Calculated properties

* SrMg5Si2 in #71: r2SCAN+rVV10 atomic volume 23 Å³ per atom
* Zr2SiSb3 in #115: DFT-r2SCAN atomic volume 22 Å³ per atom
* AgCuZnSiTe4 in I-4: HSE06+D3 atomic volume 27 Å³ per atom
* SrLaCu4 in #47: DFT-r2SCAN atomic volume 21 Å³ per atom
* Bi3TeSe6 in P21/m: r2SCAN+rVV10 atomic volume 30 Å³ per atom
* BaSb2 in #11: r2SCAN+rVV10 atomic volume 35 Å³ per atom [experiment: volume 35.13 Å³/atom (diffraction)]
* Cu2Mn3O8 in C2/m: DFT-HSE06 atomic volume 10 Å³ per atom [experiment: volume 10.04 Å³/atom (diffraction)]
* CaPtO3 in #63: r2SCAN+rVV10 atomic volume 11 Å³ per atom [experiment: volume 11.40 Å³/atom (diffraction)]
* Sc3CuN in Imma: DFT-r2SCAN atomic volume 16 Å³ per atom
* NaV3O7 in #1: r2SCANh atomic volume 13 Å³ per atom
* CdZn4S5 in #82: DFT-r2SCAN atomic volume 21 Å³ per atom
* Y2Ir2Al in #71: DFT-PBEsol atomic volume 20 Å³ per atom
* W32Mo32Ni in #8, no spin: DFT-r2SCAN atomic volume 16 Å³ per atom
* Zn2OSe in I-42d: DFT-r2SCAN atomic volume 16 Å³ per atom
* Y7NbSi8O28 in #1: DFT-r2SCAN atomic volume 13 Å³ per atom
* BaBi2O4 in #12: DFT-r2SCAN atomic volume 22 Å³ per atom